* wurtzite CdTe, neutral V<sub>Cd</sub> defect, 36-atom supercell: GGA-PBE calculated widest gap in the density of states around E<sub>F</sub> 0.710 eV, calculated energy gap between occupied and unoccupied states 0.000 eV [observed: CdTe (P63mc): band gap = 1.47 eV (film, UV-Vis absorption)]
* Sn<sub>3</sub>S<sub>2</sub>Se<sub>4</sub> in P3m1, Cl<sub>S</sub> defect (site 2 of 2), dopant: Cl, 25%: RPBE+D3(BJ) calculated energy gap between occupied and unoccupied states 0.000 eV